Computed values

Crystal	Space group	Functional	Result	lab value
Ag$_3$TeI	No. 146	r²SCAN+rVV10	E$_{form}$ -0.1 eV/atom	-
GaCl3	C2/m	r²SCAN+D4	V/N 29 Å³/atom	volume 29.31 Å³/atom (diffraction)